Computed values

Within MEAM (force field), 10H-SiC (P3m1, #156) (under biaxial strain of +2.4% in the (0001) plane) is found to have a cell volume per atom of 10.8 Å³ per atom. As measured, unstrained SiC (P3m1) has a volume of 10.34 Å³/atom (diffraction).

Ba2Hf2P3Br3 (P-6m2) was studied in PBEsol, where its cell volume per atom equals 26.4 Å³ per atom.

Ni4Cu3In7 (P3m1, #156) (under an applied pressure of 10 GPa) was studied in PET-OMat-S (machine-learned potential), where its cell volume per atom equals 16.7 Å³ per atom.

IrCu2 (P-3m1, #164) was studied in CHGNet 0.3.0 (machine-learned potential), where its cell volume per atom equals 13.1 Å³ per atom.